First-principles data

Within DD-r2SCANH with spin-orbit coupling, Sn3(BO3)2 in R-3c is found to have a computed E_gap of 3.96 eV. Within r2SCAN+rVV10, TlTaBr5Cl3 in P-1 is found to have a frequency of the lowest-lying optic mode at the zone centre of 15 cm^-1 and a highest phonon frequency at Γ with the non-analytical term correction of 366 cm^-1. LiTi2N3 in C2/m was studied in r²SCAN, where its magnetic moment per atom equals 0.00 μB/atom. Within HSE, KHoTi2O6 in Pmc2_1 (remark: 4f levels left out) is found to have a computed min. direct gap of 4.35 eV. ZnP2S3 in P-1 was studied in an independent-particle absorption spectrum (r2SCAN+rVV10, shifted to HSE06's gap), where its birefringence (λ = 589 nm) equals 0.509, its real refractive index (589 nm) equals 2.72 and its computed absorption onset offset E_onset − Eg equals 0.05 eV. Within a calculation of effective masses (r2SCAN on HSE06's structure, without spin-orbit coupling), lead scandium antimonate in R3 is found to have a minimum eigenvalue of the hole effective-mass tensor of 1.06 mₑ, a largest principal effective mass of holes of 1.12 mₑ, a separation ΔE between the top valence band and the next lower band at the hole band edge of 0.43 eV, a minimum CB to CB+1 separation ΔE_min around the CBM of 0.88 eV and a minimum splitting between the top two valence bands near the VBM of 0.31 eV. Within r²SCAN, cesium uranyl bromide in C2/m is found to have a volumetric mass density of 4.70 g/cm3, an E_compound − E_competing phases of 8 meV/atom and a cohesive energy of 4.28 eV atom⁻¹. Within r2SCAN+D4, mercuric iodide in P-3m1 is found to have a formation energy from the elements of -0.30 eV atom⁻¹. When HgI2 (red α, tetragonal, P42/nmc) is measured, the formation enthalpy is -105.4 kJ/mol, or -0.3641 eV/atom. Within r2SCAN+rVV10 with independent particles and G0W0's gap, NaBa3SiSb in Pmn21 is found to have a high-frequency dielectric constant ε∞ in the independent-particle approximation of 11.67, a variation of the optical absorption onset with polarisation of 0.57 eV, a photovoltaic efficiency limit for an absorber thickness of 500 nm of 20.3 % and an α at λ = 1064 nm of 2.57 per μm. Within an optimally tuned hybrid (PBE-based, with a spin-orbit correction), Rb2ZrS3 in Cmcm is found to have a computed optimally tuned hybrid-functional separation between the lowest direct gap and the fundamental gap of 0.00 eV. Within r2SCAN+rVV10, indium selenide chloride in Pmmn is found to have a volumetric mass density of 4.91 g/cm3 and a cohesive energy of 3.21 eV atom⁻¹. As measured, InSeCl (CdCl2 type, R-3m) has a density of 4.52 g/cm³ (experimental density, not X-ray). brezinaite (Cr3S4) in C2/m was studied in r²SCAN, where its V/N equals 17.3 Å³ per atom. When Cr3S4 (C2/m) is measured, the volume is 15.71 Å³/atom (diffraction). Within HSE, K2PdTe2 in Immm is found to have a computed E_gap of 1.15 eV. ThCO4 in I41/amd was studied in r²SCAN, where its V/N equals 11.7 Å³ per atom. MgPtGe in F-43m was studied in r²SCAN, where its solar absorption efficiency of a flat surface equals 25 %, its −ε′/ε″ (633 nm) equals 2.56, its optical reflectance for 633 nm light equals 83 %, its visible light transmittance of a film 10 nm thick equals 58 %, its variation of reflectance R with polarisation at 633 nm equals 0 points and its intermediate principal plasma energy normalized to the largest equals 1. Within r2SCAN+rVV10, RhPoBr in C2/m is found to have a formation energy from the elements of -0.42 eV atom⁻¹.